Simulation summary

rhombohedral Al4As3Sb [R3m] / GFN1-xTB (tight binding) / volume: 22.6 Å³ per atom
monoclinic Cu3PS4 [Pm] / r2SCAN / density of states within about 0.4 eV of the Fermi level: 0.420 states/eV per atom / energy relative to the Pmn21 order: 129.0 meV/atom
hexagonal La2O3 [P-3m1], -2.4% biaxial strain in the (0001) plane, other dimensions held / PBEsol / computed band gap: 3.74 eV [lab value: unstrained La2O3 (P-3m1): band gap 5.5 eV]
vacancy-ordered double perovskite TiRb2Cl6 [Fm-3m] / PBE / lowest optical phonon at the zone centre (negative if imaginary): 22.82 cm⁻¹
orthorhombic TiZrO4 [Cmmm] / r2SCAN (remark: doubtful) / mean electron effective mass: 0.95 electron masses
bcc Fe [Im-3m], started as Fmmm / PET-OMat-S (machine-learned potential) / bulk modulus: 123 GPa [lab value: bulk modulus 164 GPa (alpha (bcc), powder, 298 K, X-ray diffraction in diamond anvil cell)]
Sn3Se4S2, sheet, +2% uniaxial strain in its plane, at right angles to a shortest lattice vector, other dimensions held / r2SCAN / electron affinity: 5.34 eV
Al2Ga6Te3Se3S2 [Pm], at 6 GPa / PBE+D3(BJ) / volume: 22.7 Å³ per atom
ZrSi2O6 [C222] / PBE / density: 2.574 g/cm³ / mean distance to the nearest neighbour: 1.667 Å / lattice constant a: 5.211 Å / lattice constant b: 9.974 Å / lattice constant c: 6.042 Å / mean distance from the Zr site to its 4 nearest neighbours: 1.960 Å
Ge2N2O [Cmc21] / LDA+SOC / mean electron effective mass: 0.32 electron masses
orthorhombic TiAg2BaSe4 [I222], +1% biaxial strain in the (001) plane / PBEsol / volume: 26.2 Å³ per atom
orthorhombic WZrO5 [Pmn21], +3.6% biaxial strain in the (010) plane, other dimensions held / PBEsol / computed band gap: 0.93 eV
hexagonal SnIn2Ti12Si [P-6m2] / r2SCAN / density of states within about 0.4 eV of the Fermi level: 0.992 states/eV per atom
tetragonal Ni6SiTe2 [I4mm] / PBEsol / density: 8.496 g/cm³ / mean distance to the nearest neighbour: 2.447 Å / lattice constant a: 3.658 Å / lattice constant c: 18.57 Å / mean distance from the Te site to its first shell of neighbours: 2.542 Å
monoclinic Zn2MgO3 [Cm] / rigid-ion Morse (force field) / volume: 11.8 Å³ per atom
cubic PtMo3 [Pm-3m] / PBEsol / density of states within about 0.2 eV of the Fermi level: 0.832 states/eV per atom / shear modulus (Hill average): 132.9 GPa / Young's modulus (Hill average): 345.8 GPa / elastic constant C11: 393.2 GPa / elastic constant C12: 238.3 GPa / elastic constant C44: 190.7 GPa
hexagonal WZrC2 [P-6m2] / revPBE / formation energy: -0.15 eV per atom
4H-SiC [P63mc], +1% biaxial strain in the (10-10) plane / Tersoff (force field) / energy relative to the unstrained cell: 3.552 meV/atom / mean in-plane stress, positive in tension: 5.542 GPa
tetragonal BiPt2 [P4/nmm] / r²SCAN+rVV10 / density of states within about 0.2 eV of the Fermi level: 0.454 states/eV per atom
GeAsSe, sheet / r2SCAN / lowest optical phonon at the zone centre (negative if imaginary): 34.78 cm⁻¹
HFeO2 [C2/c] / PBEsol / net magnetic moment: 0.00 μB per atom
orthorhombic MnTe [Cmcm], -2.4% uniaxial strain along [010] / PBE / density of states within about 0.4 eV of the Fermi level: 0.546 states/eV per atom / largest spin moment on one atom: 4.180 μB [lab value: unstrained MnTe (P63/mmc): ordered moment 4.62 μB (single crystal, for Mn, 2 K, single-crystal neutron diffraction)]
trigonal Pt3Ti2S2Se8 [P-3m1], on the lattice of Zr2Pt3S2Se8 / r²SCAN+rVV10 (remark: doubtful) / density of states within about 0.4 eV of the Fermi level: 0.282 states/eV per atom
trigonal MoWS3Se [P3m1], +1.6% biaxial strain in the (0001) plane, other dimensions held / PBE+D3(BJ) / energy relative to the unstrained cell: 7.500 meV/atom / mean in-plane stress, positive in tension: 4.211 GPa
monoclinic Sn4CuAuNi2 [P2/m] / PBEsol / density of states within about 0.2 eV of the Fermi level: 0.439 states/eV per atom
trigonal SnCdBaH2 [P3m1] / PBE / density of states within about 0.2 eV of the Fermi level: 0.035 states/eV per atom
rhombohedral Fe3PtSiS2 [R-3m], on the lattice of PtCo3SiS2 / PBEsol / density of states within about 0.2 eV of the Fermi level: 1.015 states/eV per atom / spin polarisation near the Fermi level: -18.87 % / largest spin moment on one atom: 1.695 μB
GaAlSb2 [R3m], +1% biaxial strain in the (0001) plane / PBE / energy relative to the unstrained cell: 1.832 meV/atom / mean in-plane stress, positive in tension: 0.998 GPa
trigonal Bi2Au3 [P-3m1] / PBEsol / density of states within about 0.2 eV of the Fermi level: 0.494 states/eV per atom
tetragonal Ti2CaSrO6 [I-42m], +1% uniaxial strain along [110] / r2SCAN / volume: 11.7 Å³ per atom
orthorhombic InPO4 [Pnma], -1.2% uniaxial strain along [010] / LDA / volume: 12.1 Å³ per atom [lab value: unstrained InPO4 (Cmcm): volume 11.75 Å³/atom (diffraction)]
monoclinic GeCSe4 [Cc], +1.12% shear strain between [100] and [010] / PW91 / computed band gap: 1.18 eV